DFT results

Mg3Pb5S7Se in Cm, tellurium incorporated on the sulfur sublattice (site 7 of 7), 1 out of 21 by DFT-r2SCAN => lattice parameter a 6.981 Å, length of lattice vector b 4.031 Å, unit cell dimension c 27.21 Å, average distance from the dopant site to its 6 nearest neighbors 3.109 Å, change in average atomic volume 1.300 %
Cu15In4 in P4/mmm by DFT-r2SCAN (remark: doubtful: the k-mesh, or the interpolation on it, may be too coarse) => lattice parameter a 3.793 Å, unit cell dimension c 18.21 Å
Mo3Ru in Pm-3n, cobalt incorporated on the ruthenium sublattice, x_Co = 12.5% by DFT-r2SCAN => lattice parameter a 4.948 Å, average distance from the dopant site to its 12 nearest neighbors 2.733 Å, change in average atomic volume -0.518 %
InMn2GaO6 in R3, N substituting for O (3-fold site), 1 in 24 by DFT-r2SCAN => lattice parameter a 5.113 Å, unit cell dimension c 13.97 Å, average distance from the dopant site to its 3 nearest neighbors 1.949 Å, change in average atomic volume -0.601 %
Rb2Cu2STe in Amm2 by DFT-r2SCAN => lattice parameter a 5.083 Å, length of lattice vector b 5.319 Å, unit cell dimension c 15.28 Å
Ag17Cu3 in P1, lithium incorporated on the silver sublattice (site 13 of 17), 1 out of 34 by DFT-r2SCAN => lattice parameter a 6.387 Å, length of lattice vector b 7.519 Å, unit cell dimension c 7.550 Å, average distance from the dopant site to its 12 nearest neighbors 2.837 Å, change in average atomic volume -0.536 %
In2MnTeO8 in Cmmm, thallium incorporated on the indium sublattice, x_Tl = 12.5% by DFT-HSE06 => lattice parameter a 6.571 Å, length of lattice vector b 6.954 Å, unit cell dimension c 6.172 Å, average distance from the dopant site to its 6 nearest neighbors 2.199 Å, change in average atomic volume 0.862 %
TiV4Cr in C2/m by DFT-r2SCAN => lattice parameter a 4.260 Å, length of lattice vector b 4.122 Å, unit cell dimension c 9.246 Å
EuIn4 in C2/m by DFT-PBEsol => lattice parameter a 11.80 Å, length of lattice vector b 4.811 Å, unit cell dimension c 9.914 Å, mass per unit volume 7.701 g/cm^3, ⟨d_NN⟩ 2.973 Å, lattice angle β of the conventional cell 110.5 ° [measured: a = 11.928, b = 5.099, c = 9.865 Å (single crystal, single-crystal X-ray diffraction, on the paper's own axes)]
rock-salt TaC in Fm-3m by DFT-r2SCAN => lattice parameter a 4.468 Å, mass per unit volume 14.37 g/cm^3, ⟨d_NN⟩ 2.234 Å, separation of the closest pair of atoms 2.234 Å [measured: a = 4.455 Å (B1 (NaCl), MC_x), density 14.3 g/cm³ (298 K)]
CoNiCu in P4mm by DFT-r2SCAN => lattice parameter a 2.449 Å, unit cell dimension c 10.95 Å
SrCuMnSe3 in Cmcm by DFT-r2SCAN => lattice parameter a 3.980 Å, length of lattice vector b 13.27 Å, unit cell dimension c 9.937 Å, mass per unit volume 5.607 g/cm^3, ⟨d_NN⟩ 2.571 Å, separation of the closest pair of atoms 2.407 Å
Cu3VS3Se in R3m by DFT-r2SCAN => lattice parameter a 7.748 Å, unit cell dimension c 9.221 Å
SrMg11Pt in C2/m, barium incorporated on the strontium sublattice, 1 out of 4 by DFT-r2SCAN => lattice parameter a 5.723 Å, length of lattice vector b 14.41 Å, unit cell dimension c 7.788 Å, average distance from the dopant site to its 20 nearest neighbors 3.761 Å, change in average atomic volume 0.667 %
Ca2ZrPbO6 in R3, sulfur incorporated on the oxygen sublattice (site 1 of 2), 1 out of 24 by DFT-HSE06 => lattice parameter a 5.751 Å, unit cell dimension c 14.68 Å, average distance from the dopant site to its 4 nearest neighbors 2.542 Å, change in average atomic volume 2.762 %
Nb2VO6 in P4_2/mnm, titanium incorporated on the vanadium sublattice, 1 out of 4 by DFT-r2SCAN (remark: not the ground state) => lattice parameter a 4.767 Å, unit cell dimension c 9.075 Å, average distance from the dopant site to its 6 nearest neighbors 2.040 Å, change in average atomic volume 0.143 %
chalcopyrite cadmium tin arsenide in I-42d, oxygen incorporated on the arsenic sublattice, x_O = 25% by DFT-PBEsol => lattice parameter a 5.907 Å, unit cell dimension c 11.34 Å, average distance from the dopant site to its 4 nearest neighbors 2.255 Å, change in average atomic volume -11.48 %
La6Ir2CoAu in R3 by DFT-r2SCAN => lattice parameter a 7.239 Å, unit cell dimension c 20.08 Å
ScZn2Ga in P4/mmm by DFT-r2SCAN => lattice parameter a 4.001 Å, unit cell dimension c 4.105 Å
Ta2WMoS8 in P-6m2 by r²SCAN+D3(BJ) => lattice parameter a 3.247 Å, unit cell dimension c 24.55 Å
MoMnGaC in P-3m1, tin incorporated on the gallium sublattice, 1 out of 8 by DFT-PBEsol => lattice parameter a 2.965 Å, unit cell dimension c 12.71 Å, average distance from the dopant site to its 12 nearest neighbors 2.850 Å, change in average atomic volume 1.390 %
2H beta-CuCNS, sodium incorporated on the copper sublattice, 1 out of 8 by DFT-r2SCAN => lattice parameter a 3.864 Å, unit cell dimension c 11.04 Å, mean dopant–nearest-neighbour distance 2.178 Å, change in average atomic volume 5.230 %
SrCu2O3 in Cmmm, cobalt incorporated on the copper sublattice, x_Co = 12.5% by DFT-r2SCAN => lattice parameter a 3.948 Å, length of lattice vector b 11.49 Å, unit cell dimension c 3.501 Å, change in average atomic volume 0.334 %
Na2CdSnTe4 in I-4, germanium incorporated on the tin sublattice, 1 out of 4 by DFT-r2SCAN => lattice parameter a 7.240 Å, unit cell dimension c 11.52 Å, average distance from the dopant site to its 4 nearest neighbors 2.596 Å, change in average atomic volume -1.530 %
In2B2Sb3As in Cm by r²SCAN+rVV10 => lattice parameter a 6.953 Å, length of lattice vector b 4.018 Å, unit cell dimension c 13.90 Å, mass per unit volume 5.911 g/cm^3, ⟨d_NN⟩ 2.362 Å, average distance from In to its 4 nearest neighbors 2.682 Å
SrGa6 in P4/mmm by DFT-PBEsol => lattice parameter a 4.281 Å, unit cell dimension c 7.782 Å
Ba5Ag in P4/mmm by DFT-r2SCAN => lattice parameter a 4.228 Å, unit cell dimension c 18.36 Å, mass per unit volume 4.021 g/cm^3, ⟨d_NN⟩ 3.890 Å, separation of the closest pair of atoms 3.552 Å
ScGaAl2O6 in P-3m1, chlorine incorporated on the oxygen sublattice (next to 1 Al and 3 Ga), x_Cl = 16.7% by DFT-r2SCAN => lattice parameter a 3.232 Å, unit cell dimension c 13.00 Å, average distance from the dopant site to its 4 nearest neighbors 2.704 Å, change in average atomic volume 18.15 %
Ti6RhNi5 in C2/m by DFT-PBEsol => lattice parameter a 13.37 Å, length of lattice vector b 5.560 Å, unit cell dimension c 4.488 Å, mass per unit volume 7.146 g/cm^3, ⟨d_NN⟩ 2.525 Å, lattice angle β of the conventional cell 107.7 °
ordered In1.5Ga0.5O3 in R-3, zinc incorporated on the gallium sublattice (site 2 of 2), 1 out of 4 by DFT-r2SCAN => lattice parameter a 8.960 Å, unit cell dimension c 10.58 Å, average distance from the dopant site to its 6 nearest neighbors 2.069 Å, change in average atomic volume 0.511 %
Ti5P3 in P6_3/mcm, tantalum incorporated on the titanium sublattice (5-fold site), 1 out of 20 by DFT-r2SCAN => lattice parameter a 7.270 Å, unit cell dimension c 5.052 Å, average distance from the dopant site to its 5 nearest neighbors 2.589 Å, change in average atomic volume 0.091 %
Zr2WPdSi4 in Pm by DFT-r2SCAN => lattice parameter a 5.401 Å, length of lattice vector b 3.689 Å, unit cell dimension c 6.456 Å, mass per unit volume 7.618 g/cm^3, ⟨d_NN⟩ 2.552 Å, average distance from W to its 7 nearest neighbors 2.603 Å